compound & space group & case & method & theoretical band gap [eV] & observed \\
\hline
wurtzite GaP & P6_3mc, hexagonal & +3.6% biaxial strain parallel to (10-10) & SCAN0 & 2.50 & GaP (P63mc): band gap = 2.19 eV (nanostructure, film, 10 K, photoluminescence excitation) \\
GaBiS2 & P2/c & on the lattice of AlBiS2 & hybrid DFT (HSE06) & 0.00 & - \\
NaAgAl2S4 & I-4 & -2% biaxial strain in the (001) plane & r2SCAN+D3(BJ) & 3.07 & - \\
V5Pd & Cmmm & -2.25% uniaxial strain along [001], other dimensions held & WC & 0.00 & - \\
CrNa3H6 & R-3, rhombohedral & - & PBEsol+DMFT & 3.19 & - \\
SbSeCl & Cmc21 & - & HSE06+D3(BJ) & 1.46 & - \\
Al4Ga3Zn & Imm2, orthorhombic & - & vdW-DF2 & 0.00 & - \\
VCu2S4 & P-42m, tetragonal & +0.8% biaxial strain parallel to (001) & optB88-vdW & 0.00 & - \\
Ga2La3 & I4/mmm, tetragonal & +3% biaxial strain parallel to (001) & hybrid DFT (HSE06) & 0.00 & - \\
Al2Ga2As3Sb & Fmm2, orthorhombic & - & r2SCAN0 & 2.11 & - \\
Zn4SSe2Te & I-42m, tetragonal & - & HISS & 2.83 & - \\
ZrTiS4Br3Cl & P1 & - & DFT (r2SCAN) & 1.23 & - \\